{"compound": "Fe₃Pt₂Mn₃", "space_group": "R-3m", "method": "PBEsol", "remark": "not the ground state", "ΔHf [eV/atom]": 0.04}
{"compound": "NiCoPt", "space_group": "P3m1", "method": "SevenNet-0 (machine-learned potential)", "lowest zone-centre optic mode frequency (negative when imaginary) [cm^-1]": 11.71}
{"compound": "Cr₄WTa₅", "space_group": "P4/mmm", "system": "under 3 GPa pressure", "method": "HSE06", "cell volume per atom [Å³ per atom]": 14.8}
{"compound": "YScAsSb", "space_group": "R3m", "method": "optB88-vdW", "calculated energy band gap [eV]": 0.00}
{"compound": "K2PdSe2", "space_group": "Cmc21", "method": "PBEsol", "shear modulus (VRH average) [GPa]": 11.49, "E_VRH [GPa]": 30.56, "VRH Poisson's ratio": 0.330, "longitudinal sound velocity vl (polycrystalline) [km/s]": 3.293, "polycrystalline transverse sound velocity [km/s]": 1.659}
{"compound": "Mo3Ru3Co2", "space_group": "Pmm2", "method": "PBEsol", "net magnetization [Bohr magnetons per atom]": 0.15}
{"compound": "PtNbTa", "space_group": "Fmmm", "method": "HSEsol", "cell volume per atom [Å³ per atom]": 17.2}
{"compound": "AlScAg₂O₄", "space_group": "P2/m", "method": "r2SCAN", "calculated energy band gap [eV]": 2.05}
{"compound": "Ag3TaS3Te", "space_group": "R3m", "method": "PBEsol", "remark": "without LO-TO splitting", "highest optical phonon frequency at Γ [cm^-1]": 393}
{"compound": "NiPd₂WGe₂", "space_group": "P-4m2", "method": "r2SCAN", "cell volume per atom [Å³ per atom]": 14.9}
{"compound": "TaPCl", "space_group": "Cm", "method": "MS0", "N(E) within ~0.2 eV of EF [states/eV per atom]": 0.281}
{"compound": "AuNi₂Pd₉", "space_group": "P4/mmm", "system": "under 3 GPa pressure", "method": "PBEsol", "N(E) within ~0.4 eV of EF [states/eV per atom]": 1.480, "spin polarisation near the Fermi level [%]": -31.61, "largest local magnetic moment (spin contribution) [μ_B]": 0.816, "magnetocrystalline anisotropy energy E_MCA (positive favors an easy axis) [meV per atom]": 0.003, "magnetocrystalline anisotropy energy density (positive for an easy axis) [MJ/m³]": 0.039, "mL (most magnetic element) [μ_B]": 0.103}
{"compound": "Cr₂Ti₂C₃", "space_group": "C2/m", "method": "SevenNet-l3i5 (machine-learned potential)", "ΔHf [eV/atom]": -0.56}
{"compound": "InGa₂Ag₃SeS₅", "space_group": "P1", "method": "r2SCAN", "calculated energy band gap [eV]": 1.18}
{"compound": "Cu₂O", "space_group": "Fd-3m", "method": "r2SCAN", "calculated energy band gap [eV]": 1.28, "measured": "Cu2O (cubic cuprite, Pn-3m): band gap = 2.17 eV (4 K, optical spectroscopy)"}
{"compound": "RbIBr₂", "space_group": "R-3m", "system": "under uniaxial strain of +2.4% in the [0001] direction, other dimensions fixed", "method": "r2SCAN", "remark": "doubtful", "mh* (harmonic average over directions) [m_e]": 2.255}